Calculated properties

formula  space group  system  measured  functional  remark  calculated VBM–CBM gap [eV]
Tl$_{3}$VS$_{4}$  No. 217  geometry: r2SCAN-rVV10  optical gap 1.8 eV (optical transmittance edge)  G₀W₀@r2SCAN  -  2.90
2H-SnS2  P-3m1  -  band gap 2.3 eV (hexagonal)  PBE+D3  -  1.22
LaPO$_{4}$  No. 14  at the r2SCAN geometry  band gap 8.7 eV  G₀W₀@r2SCAN, plus r2SCAN's shift by spin-orbit coupling  -  9.05
lacunar spinel GaV$_{4}$Se$_{8}$  No. 216  at the r2SCAN geometry  band gap 0.17 eV (cubic lacunar spinel, single crystal, 300 K, infrared reflectivity)  HSE06  -  0.41
AgAsSe$_{2}$  No. 166  -  AgAsSe2 (rocksalt (B1), Fm-3m): band gap 0.9 eV  OFR2  -  0.00
orthorhombic NdFeO$_{3}$  -  DFT+U geometry obtained with the r2SCAN functional  optical gap 2.06 eV (orthorhombic)  r2SCANh  4f levels left out  3.10
ceria (CeO$_{2}$)  -  at the r2SCAN geometry  band gap 3.19 eV  r2SCAN with spin-orbit coupling  -  2.12
CsCu$_{2}$I$_{3}$  No. 63  -  -  r2SCANh  -  3.11
inverse spinel Fe$_{2}$TiO$_{4}$  No. 74  -  Fe2TiO4 (Fd-3m): band gap 2.12 eV  optB86b-vdW  -  0.00
HgIn$_{2}$S$_{4}$ thiospinel  -  at the r2SCAN geometry  band gap 2.0 eV (spinel, 300 K, direct, optical)  QSGW with the vertex  -  1.62
demicheleite-(Br) (BiSBr)  -  -  band gap 1.88 eV (SbSI type)  r2SCAN  -  2.36
spinel MnFe$_{2}$O$_{4}$  No. 227  DFT+U geometry obtained with the r2SCAN functional  MnFe2O4 (Fd-3m): optical gap 1.5 eV (nanostructure, 6 nm, diffuse reflectance)  G₀W₀@HSE06 with spin-orbit coupling  -  2.37
chalcopyrite CuGaSe$_{2}$  -  at the r2SCAN geometry  band gap 1.6 eV  HSE06  -  1.31
wadeite-type K$_{2}$Si$_{4}$O$_{9}$  -  -  -  revTPSS  -  4.93
cubic KTaO$_{3}$  -  at the r2SCAN geometry  band gap 3.65 eV (perovskite, cubic, 77 K, second of two analyses, Faraday effect)  PBE0  -  4.32
vacancy-ordered double perovskite Rb$_{2}$SnBr$_{6}$  No. 225  -  -  r2SCANh  -  2.38
pyrochlore Sn$_{2}$Ta$_{2}$O$_{7}$  -  -  -  optB88-vdW  -  1.54
orthorhombic Ba2SiO4  Pnma  -  -  AM05  -  4.92
Cs$_{2}$Ag$_{2}$TiS$_{4}$  No. 132  -  band gap 2.44 eV (optical absorption)  PBE0  -  3.16
thio-LISICON Li$_{4}$GeS$_{4}$  -  at the r2SCAN geometry  band gap 4.13 eV (orthorhombic)  CAM-B3LYP  -  6.43
perovskite PrScO$_{3}$  -  -  band gap 4.74 eV  vdW-DF3-opt2  4f levels left out  4.31
K6Yb3P5S20  C2/c  -  -  r2SCAN+rVV10, corrected for spin-orbit coupling  -  0.11
orthorhombic SrH$_{2}$  -  -  -  rev-vdW-DF2  -  3.17
RbPb$_{2}$Cl$_{5}$  No. 14  -  band gap 4.83 eV (monoclinic)  revTPSS  -  3.77